Calculated properties

Boltzmann equation in r²SCAN run on AgZn2AlS4 (I-42m) finished: share of the lattice thermal conductivity that is tunnelling between modes at 300 K by the Boltzmann equation in r2SCAN = 2.32 %, ratio of the best direction's lattice thermal conductivity to the worst's at 300 K by the Boltzmann equation in r2SCAN = 1.34, lattice thermal conductivity in its worst direction at 300 K by the Boltzmann equation in r2SCAN = 3.49 W/(m K), mean width of the phonons, as a share of their frequency, at 300 K by the Boltzmann equation in r2SCAN = 2.02 %, mean lattice thermal conductivity in r2SCAN at 300 K = 4.3 W/(m K)
r2SCAN run on rhombohedral Sr6YGa(BO3)6 (R-3) finished: magnetic moment = 0.0 μB/atom
linear response in r²SCAN run on rock-salt yttrium monosulfide (Fm-3m) finished: electron-phonon coupling λ in r2SCAN = 0.71
PBEsol, harmonic run on orthorhombic TaSn2 (Fddd) finished: lowest optical phonon at Γ (negative if imaginary) by PBEsol = 59 cm⁻¹, highest phonon at Γ without the LO shift by PBEsol = 212 cm⁻¹, lowest phonon among the waves that double the cell (negative if imaginary) by PBEsol = 35 cm⁻¹, most imaginary phonon (negative, or 0 if there is none) by PBEsol = 0 cm⁻¹, top of the phonon spectrum by PBEsol = 212 cm⁻¹, mean phonon frequency by PBEsol = 121 cm⁻¹
r2SCAN run on tetragonal Ni14GaSn (P4/mmm) finished: density = 9.34 g/cm³, energy above competing phases = 42 meV/atom, cohesive energy = 4.51 eV/atom, states at Fermi level = 1.07 per eV per atom
r²SCAN, from the Fermi surface run on TaNi7 (I4/mmm) finished: mean plasma frequency = 2.91 eV
r2SCAN run on orthorhombic MnCoAs (Pnma) finished: formation energy = -0.3 eV/atom
r2SCAN run on orthorhombic zirconia (Pca21) finished: density = 5.99 g/cm³, energy above competing phases = 17 meV/atom, cohesive energy = 7.52 eV/atom [observed: ZrO2 (phase not stated): density = 5.73 g/cm³ (given as specific gravity), cohesive energy = 7.573 eV per atom (heats of formation)]
r²SCAN+rVV10 run on rhombohedral In2BiTe (R-3m) finished: lowest plasma frequency of any direction = 5.85 eV, highest plasma frequency of any direction = 5.86 eV, plasma frequency along a = 5.86 eV, plasma frequency along b = 5.86 eV, plasma frequency along c = 5.85 eV, root-mean-square Fermi velocity = 10.45 10⁵ m/s
r2SCAN run on FeSi3 (P21/m), (010) surface, no spin finished: surface energy = 1.6 J/m2
perturbation theory (r²SCAN) run on beta-cadmium diphosphide finished: electronic permittivity, as AMSET was given it = 8.9
Meep, on r²SCAN+U with the gap of HSE06 run on orthorhombic nickel selenate (Cmcm) finished: wire-grid extinction ratio at 193 nm = 17.8 dB, wire-grid transmittance at 193 nm = 40 %
r2SCAN run on L11 PdPt finished: bulk modulus = 210 GPa
r2SCAN run on orthorhombic AlTi2O5 (Cmcm), (023) face finished: surface energy = 0.9 J/m2
r2SCAN run on orthorhombic ScPtCu2 (Pmmn) finished: phonon-limited resistivity at 300 K along the best direction in r2SCAN = 14.02 μΩ cm, ratio of the highest to the lowest resistivity by direction in r2SCAN = 1.64, phonon-limited resistivity at 77 K by Ziman's formula in r2SCAN = 2.81 μΩ cm, rise of the phonon-limited resistivity with temperature at 300 K in r2SCAN = 0.358 % per K, Drude lifetime of the electrons at 300 K in r2SCAN = 13.9 fs, plasma energy in r2SCAN = 4.67 eV
isotropic Eliashberg theory in r²SCAN run on C49-titanium disilicide finished: superconducting temperature by isotropic Eliashberg theory in r2SCAN, with any correction for spin-orbit coupling = 0.0 K
r²SCAN+rVV10 run on monoclinic HgCd2S3 (Cc), (13-3) face finished: surface energy = 0.5 J/m2
r2SCAN run on TbB2 (P6/mmm) finished: volume = 12 Å³/atom [observed: volume = 12.20 Å³/atom (diffraction)]
rev-vdW-DF2 run on tetragonal bismuth oxychloride finished: calculated band gap = 2.6 eV [observed: band gap = 3.2 eV (indirect)]
r²SCAN+rVV10 run on Cd2CP2O6Cl2·5H2O (P-1), (001) surface finished: surface energy = 0.2 J/m2
r²SCAN+rVV10, with independent particles run on rock-salt magnesium sulfide, gap: own, wavelength: 633, height: 127 finished: highest principal refractive index at 633 nm = 2.35
r²SCAN+rVV10 run on hexagonal Bi2Si3O9 (P63/m) finished: density = 5.68 g/cm³, energy above competing phases = 3 meV/atom, cohesive energy = 5.72 eV/atom
DD-r²SCANH with spin-orbit coupling run on monoclinic AgMgGaTe3 (Cm) finished: excess of the least direct gap over the band gap by DD-r2SCANH = 0.00 eV
r2SCAN run on MgMnFe (Amm2) finished: volume = 15 Å³/atom
PBEsol run on monoclinic Y2CoSi2 (C2/m) finished: density = 5.33 g/cm³, energy above competing phases = 20 meV/atom, states at Fermi level = 0.93 per eV per atom
r2SCAN run on monoclinic NaAg2GaF6 (P21/c), (11-1) face finished: surface energy = 0.5 J/m2
HSE06 run on cubic Sr6PbO8 (Fm-3m) finished: magnetic moment = 0.0 μB/atom
r²SCAN+rVV10 run on tetragonal Cu2HgSiS4 (I-42m) finished: shear modulus = 30 GPa, Young's modulus = 80 GPa
r2SCAN run on rhombohedral Fe4CoAl2 (R-3m) finished: largest atomic moment = 2.69 μB, magnetisation = 1.50 T, size of the spin polarisation at Fermi level = 32 %, lead of parallel spins over the best other order = 78 meV per magnetic atom
Boltzmann equation in r²SCAN run on rhombohedral ordered In1.5Al0.5O3 (R-3) finished: share of the lattice thermal conductivity that is tunnelling between modes at 300 K by the Boltzmann equation in r2SCAN = 4.10 %, ratio of the best direction's lattice thermal conductivity to the worst's at 300 K by the Boltzmann equation in r2SCAN = 1.21, lattice thermal conductivity in its worst direction at 300 K by the Boltzmann equation in r2SCAN = 11.24 W/(m K), mean width of the phonons, as a share of their frequency, at 300 K by the Boltzmann equation in r2SCAN = 1.67 %, mean lattice thermal conductivity in r2SCAN at 300 K = 12.82 W/(m K)
Boltzmann equation in r²SCAN run on chalcopyrite BeSnAs2 (I-42d) finished: share of the lattice thermal conductivity that is tunnelling between modes at 300 K by the Boltzmann equation in r2SCAN = 0.41 %, ratio of the lattice thermal conductivity in r2SCAN at 300 K in the best direction to that in the worst = 1.11, lattice thermal conductivity in r2SCAN at 300 K in the worst direction = 24.04 W/(m K), mean width of the phonons, as a share of their frequency, in r2SCAN at 300 K = 0.3 %, mean lattice thermal conductivity at 300 K by the Boltzmann equation in r2SCAN = 25.80 W/(m K)
r2SCAN run on BaCaTi2O6 (Pmm2) finished: formation energy = -3.4 eV/atom